First-principles data

wurtzite MgTe by HSE06+D3 -> cell volume per atom 32.0 Å^3/atom; vs experiment: volume 33.00 Å³/atom (diffraction)
Bi2PrO4Br(0 0 1) surface [P4/mmm] by r2SCAN+rVV10 -> surface energy 0.52 J m-2
InPrSr2Te5 [Cmc21] by r2SCAN+rVV10, without spin-orbit coupling, averaged at 300 K -> avg. mh* 1.10 m_e
MgKP [P4/nmm] by r2SCAN meta-GGA -> formation energy -0.81 eV atom⁻¹
In2SbAs [I-42d] by r2SCAN+rVV10 -> formation energy -0.27 eV atom⁻¹
Mn2TiO4 [Imma] by r2SCAN+U -> shear elastic modulus 54 GPa, tensile modulus 146 GPa
KSeH [R3m] by HSE06+D3 -> cell volume per atom 23.9 Å^3/atom
Ca4TiSn3Si4O20 [P-1] by HSE06 hybrid DFT -> computed energy gap 5.19 eV
P2Se5 [P21/c] by r2SCAN+rVV10 -> cell volume per atom 26.8 Å^3/atom; vs experiment: volume 26.97 Å³/atom (295 K, diffraction)
UCa3O6(21-34) surface [R-3] by r2SCAN+rVV10 -> surface energy 1.22 J m-2
4Hb-TaS2 by Meep, on r2SCAN+rVV10 -> wire-grid polarizer extinction ratio at 365 nm 14.4 dB, TM transmittance of the wire-grid polarizer at 365 nm 74 %
AlMgAgTe3 [Cm] by r2SCAN+rVV10 -> bulk modulus K 45 GPa
NiTmGe(2 0 1) surface [Pnma], spin polarisation off by r2SCAN meta-GGA -> surface energy 1.56 J m-2
Ba2YInSe5 [Cmc21], (113) surface by r2SCAN meta-GGA (remark: may be polar) -> surface energy 0.53 J m-2
NaSn3Se4 [Cmmm] by G0W0@r2SCAN -> G0W0 band narrowing at the Fermi level (r2SCAN starting point) -1 %, occupied quasiparticle bandwidth from one-shot GW on r2SCAN 8.38 eV, quasiparticle residue ZF at the Fermi surface in G₀W₀ starting from r2SCAN 0.71
AlTi2O5 [Cmcm] by r2SCAN+U -> crystallographic density Dx 3.86 g cm⁻³, ΔE vs. competing phases 37 meV/atom